Calculated properties

Ni6PSn2 (space group P-62m); DFT-PBE; second-order elastic constant C33 162.9 GPa; second-order elastic constant C44 48.24 GPa
orthorhombic Zr-V-W compound Zr2VW3 (space group Cmmm, no. 65); DFT (r2SCAN); density of states within about 0.2 eV of the Fermi energy 0.999 states/eV per atom
orthorhombic Ge3Si (space group Pmn21, no. 31), +0.75% [001] uniaxial strain; DFT-PBEsol; a 3.953 Å; lattice parameter b 6.521 Å; lattice parameter c 6.905 Å; density 4.590 g/cm³; mean nearest-neighbour distance 2.411 Å; shortest Ge–neighbor distance in the first coordination shell 2.406 Å
monoclinic Si8C5Ge3 (space group Cm, no. 8), +2.4% [001] uniaxial strain; DFT (r2SCAN); distance from Ge to its farthest first-shell neighbor 2.361 Å; strain averaged over the two transverse directions -0.688 %
trigonal cadmium zinc sulfide CdZnS2 (space group P3m1, no. 156); Stillinger-Weber (force field); second-order elastic constant C44 31.84 GPa; Voigt-Reuss-Hill Poisson ratio ν_VRH 0.292; longitudinal acoustic velocity (polycrystalline average) 5.360 km/s; aggregate shear-wave velocity VS 2.907 km/s; θD from elastic constants 343.8 K
tetragonal Pb2SSe (space group P4/nmm, no. 129); DFT (LDA); computed band-gap energy 0.2 eV [experimental value: PbS0.5Se0.5 (alloy, Fm-3m): band gap 0.33 eV (300 K)]
tetragonal Be-Fe-Ni compound BeFeNi2 (space group P4/mmm, no. 123), biaxial ε∥ = +0.75%, (001) plane; DFT-PBE; total magnetic moment per atom 0.8 μB/atom
CoRuGeSi (space group P4mm); WC; density of states within about 0.2 eV of the Fermi energy 0.719 states/eV per atom; average Fermi velocity 2.355 10⁵ m/s
wurtzite magnesium selenide; DFT (LDA); computed band-gap energy 2.6 eV [experimental value: MgSe (zinc blende, F-43m): band gap 4.05 eV (300 K)]
tetragonal Y3Si6N11 (space group P4bm, no. 100), biaxial ε∥ = +0.5%, (001) plane; DFT-PBEsol; a 9.939 Å; lattice parameter c 4.839 Å; density 4.095 g/cm³; mean nearest-neighbour distance 1.815 Å; shortest Si–neighbor distance in the first coordination shell 1.683 Å; distance from Si to its farthest first-shell neighbor 1.755 Å
monoclinic strontium zirconium nickel phosphide SrZrNi4P4 (space group C2/m, no. 12); SevenNet-l3i5 (machine-learned potential); volume per atom 14 Å³/atom
cubic NaInRbKCl6 (space group F-43m, no. 216); DFT (r2SCAN); ΔEf -1.9 eV/atom
monoclinic Ge3C5 (space group Cm, no. 8), under 1.5 GPa pressure; PBE0@PBE (remark: doubtful: the step to a band edge, which was taken from another method's bands, may not hold here); computed lowest direct band-gap energy E_dir 1.437 eV
hexagonal copper scandium oxide (space group P63/mmc, no. 194), cell parameters taken from CuGaO2; DFT-PBE; total (electronic + ionic) dielectric constant 12
rhombohedral Ir4GeSi3 (space group R3, no. 146); DFT-PBE; volume per atom 14 Å³/atom
NaInO2 (space group R-3m); PBE0@PBE; computed lowest direct band-gap energy E_dir 4.288 eV [experimental value: band gap 3.9 eV (rhombohedral delafossite, powder, diffuse reflectance spectroscopy)]
NaLaS2 (space group I41/amd), started as Fdd2; DFT-PBEsol; density 3.789 g/cm³; mean nearest-neighbour distance 2.854 Å; a 5.731 Å; lattice parameter c 12.06 Å; shortest La nearest-neighbor distance 2.849 Å
tetragonal titanium zirconium oxide TiZrO4 (space group P-4m2, no. 115); DFT-PBEsol (remark: without LO-TO splitting); highest optical phonon frequency at Γ 675 cm⁻¹ [experimental value: TiZrO4 (alloy, Pbcn): highest zone-centre phonon 799 cm⁻¹ (Raman spectroscopy)]
rhombohedral Hg-In compound HgIn (space group R-3m, no. 166), biaxial ε∥ = -2.25%, (0001) plane; DFT-PBE (remark: doubtful); E_strain 2.780 meV/atom
tungsten molybdenum selenide WMoSe4, 2D sheet; r2SCAN+SOC; lowest optical-branch frequency at the BZ center (negative for an imaginary mode) 103.7 cm⁻¹
cubic Mn-Hg compound MnHg (space group Pm-3m, no. 221), cell parameters taken from MnZn; PET-OMat-S (machine-learned potential); second-order elastic constant C11 359.8 GPa; second-order elastic constant C12 369.5 GPa; second-order elastic constant C44 173.3 GPa
zinc tin bromide ZnSnBr6, 2D sheet, +4% in-plane biaxial strain; PW91 (remark: doubtful); harmonic mean of the directional hole effective masses 8.698 m₀
cubic vanadium aluminum antimonide V6AlSb (space group Pm-3, no. 200), cell parameters taken from V6AlAs; DFT-PBE; density of states within about 0.2 eV of the Fermi energy 1.424 states/eV per atom; spin polarization ratio near the Fermi energy -12.69 %; max. atomic spin moment ms 0.106 μ_B
Fe7Co (space group Im-3m), +2.4% biaxial strain in the (001) plane; DFT-PBEsol; density 8.331 g/cm³; mean nearest-neighbour distance 2.443 Å; shortest Co–neighbor distance in the first coordination shell 2.443 Å; distance from Co to its farthest first-shell neighbor 2.443 Å; out-of-plane strain ε⊥ for the (001) orientation -2.196 %
trigonal Mn2Pb3Ge4O14 (space group P321, no. 150); PBE+U; ΔEf -1.9 eV/atom
monoclinic tantalum niobium phosphide TaNbP2 (space group Cc, no. 9); DFT-PBE (remark: doubtful: it includes the strain energy of another functional's geometry); ΔEf -1.0 eV/atom
osbornite (titanium mononitride), +1% [001] uniaxial strain; SevenNet-l3i5 (machine-learned potential); volume per atom 10 Å³/atom [experimental value: unstrained TiN (Fm-3m): volume 9.51 Å³/atom (diffraction)]
monoclinic Sn4Pb2Se3Te3 (space group P2/m, no. 10), biaxial ε∥ = -2.4%, (001) plane; PET-MAD-S 1.6 (machine-learned potential); volume per atom 30 Å³/atom
SrTi2GeO6 (space group P4/mmm), at 2 GPa; mBJ (remark: doubtful); harmonic mean of the directional hole effective masses 1.417 m₀
zincblende cadmium(II) oxide; PET-OMat-S+D3(BJ) (machine-learned potential); GH 16.76 GPa; Young's modulus E in the Hill approximation 47.55 GPa; second-order elastic constant C11 108.0 GPa; second-order elastic constant C12 92.20 GPa; second-order elastic constant C44 27.64 GPa
monoclinic magnesium zinc oxide Mg3Zn5O8 (space group Pm, no. 6), sheared by +1.5% between the [001] and [010] axes; DFT-PBE (remark: doubtful: the differences between the cells may be largely numerical noise or rounding); CBM effective mass 0.24 m₀
cubic Hf-Co compound HfCo2 (space group Fd-3m, no. 227), under 3 GPa pressure; DFT (r2SCAN); computed band-gap energy 0.0 eV